Computed values

Q: What does rigid-ion Morse (force field) give for monoclinic scandia (-0.75% strain applied along the [001] axis)?
A: The atomic volume is 12 Å3/atom.
When unstrained Sc2O3 (Ia-3) is measured, the volume is 11.80 Å³/atom (diffraction).

Q: What does PBEsol give for β-diplatinum silicide?
A: The lowest optical-branch frequency at the BZ center (negative for an imaginary mode) is 47.07 cm-1.

Q: What does BEEF-vdW give for BaNiPF in P4/nmm (+0.8% biaxial strain in the (001) plane)?
A: The atomic volume is 19 Å3/atom.

Q: What does SevenNet-0 (machine-learned potential) give for CsF₆Rb₂Sb in No. 146?
A: The formation enthalpy is -2.6 eV atom⁻¹.

Q: What does MACE-MPA-0 (machine-learned potential) give for NbRu₄V₇ in No. 8?
A: The shear sound speed (polycrystalline) is 3.524 km/s and the Debye temperature (elastic) is 488.4 K.

Task: estimate the evGW0@PBEsol result for ScBiO3 in R-3.
Answer: calculated E_gap 3.2 eV

Q: What does r2SCAN give for MgO₂V in No. 12 (uniaxial [100] strain of +2%, laterally clamped)?
A: The Γ-point frequency of the computational cell's topmost phonon branch is 558.6 cm-1, the maximum spin magnetic moment on a single atom is 2.306 μ_B, the total energy per atom referenced to zero strain is 3.581 meV per atom and the uniaxial stress (tension positive) is 5.851 GPa.

Q: What does r2SCAN give for La2AgSi in Fm-3m?
A: The a is 7.529 Å, the crystal density is 6.440 g/cm3 and the ⟨dNN⟩ is 3.260 Å.

Task: estimate the r²SCAN0 result for Au₃FrSSe in No. 8 (remark: doubtful: it includes the strain energy of another functional's geometry).
Answer: enthalpy of mixing ΔH_mix from the P3̄m1 end members FrAu₃Se₂ and FrAu₃S₂ 2.343 meV per atom

Q: What does vdW-DF-C09 give for In3GaP2Sb2 in Pmm2?
A: The lowest optical-branch frequency at the BZ center (negative for an imaginary mode) is 26.50 cm-1.

Task: estimate the PET-OMat-S (machine-learned potential) result for wurtzite beryllium telluride (-0.75% (112̄0) biaxial strain).
Answer: mean phonon thermal conductivity κph at a temperature of 300 K 63.73 W m⁻¹ K⁻¹, κph(300 K) perpendicular to the c axis 64.80 W m⁻¹ K⁻¹, c-axis κ_lat at 300 K 61.60 W m⁻¹ K⁻¹ and mean κ_lat of the monoisotopic crystal at T = 300 K 121.6 W m⁻¹ K⁻¹

Q: What does PET-OMat-S (machine-learned potential) give for BiTi₂ in No. 139 (+2% (100) biaxial strain)?
A: The total energy per atom referenced to zero strain is 5.100 meV per atom and the direction-averaged in-plane stress σip (positive for tension) is 1.882 GPa.

Q: What does r2SCAN give for V2Ni2PtPd in Pmm2 (-1.5% biaxial strain in the (100) plane)?
A: The electronic DOS in a window of about ±0.2 eV centered on the Fermi energy is 0.804 states/eV per atom, the total energy per atom referenced to zero strain is 7.153 meV per atom and the direction-averaged in-plane stress σip (positive for tension) is -5.864 GPa.

Q: What does HSE06 give for Cd₄ScZr₃ in No. 107?
A: The calculated E_gap is 0.0 eV.

Task: estimate the PBEsol result for Ga₂In₅P₇ in No. 160.
Answer: incompressibility 70 GPa

Task: estimate the HSE06 result for SiTiZn in No. 63.
Answer: atomic volume 15 Å3/atom